{"formula": "BaGa4Pt3", "sg": "P4/mmm, No. 123", "case": "ISPIN = 1", "xc": "r²SCAN", "volume per atom [Å³/atom]": 19.9}
{"formula": "SrThTi2O6", "sg": "Pmc21", "xc": "r²SCAN+U", "volume per atom [Å³/atom]": 12.6}
{"formula": "Cs6EuTe4", "sg": "P-43m, No. 215", "xc": "PBE", "theoretical density [g/cm³]": 3.43, "E_compound − E_competing phases [meV atom⁻¹]": 78, "E_coh per atom [eV per atom]": 2.53}
{"formula": "Na4Se4Sn", "sg": "P-42_1c, No. 114", "xc": "r²SCAN", "shear modulus [GPa]": 9.9, "Young's modulus of elasticity [GPa]": 26}
{"formula": "As4Se3", "sg": "Pnma, No. 62", "xc": "r²SCAN+D4", "formation energy per atom [eV per atom]": -0.07}
{"formula": "Mg2Pt3Sr", "sg": "P6/mmm, No. 191", "xc": "r²SCAN", "total magnetic moment per atom [μ_B/atom]": 0.00}
{"formula": "Rb4EuSi2Te6", "sg": "C2", "xc": "PBE", "volume per atom [Å³/atom]": 40.6}
{"formula": "CuFeRb2S4", "sg": "Fddd, No. 70", "xc": "r²SCAN", "calculated Eg [eV]": 0.00}
{"formula": "Au2Ga3Y", "sg": "P6/mmm, No. 191", "xc": "r²SCAN", "total magnetic moment per atom [μ_B/atom]": 0.00}
{"formula": "Al3Os", "sg": "P4_2/mnm, No. 136", "xc": "PBE", "calculated Eg [eV]": 0.42}
{"formula": "Ca3HgN", "sg": "Cmcm, No. 63", "xc": "r²SCAN", "calculated Eg [eV]": 0.00}
{"formula": "AlHO2", "sg": "P2_12_12_1, No. 19", "observed": "AlHO2 (Pnma): volume 7.37 Å³/atom (diffraction)", "xc": "r²SCAN", "volume per atom [Å³/atom]": 7.0}
{"formula": "BeN2Zr", "sg": "P3m1, No. 156", "xc": "HSE06", "calculated Eg [eV]": 2.96}
{"formula": "Au2Te2Y7", "sg": "Imm2, No. 44", "xc": "PBE", "formation energy per atom [eV per atom]": -0.87}
{"formula": "FeSc2Si2", "sg": "P4/mbm, No. 127", "xc": "r²SCAN", "theoretical density [g/cm³]": 4.08, "E_coh per atom [eV per atom]": 5.06, "density of states at the Fermi level [per eV per atom]": 0.421}
{"formula": "FeGeMg", "sg": "P4/nmm, No. 129", "xc": "r²SCAN", "volume per atom [Å³/atom]": 16.0}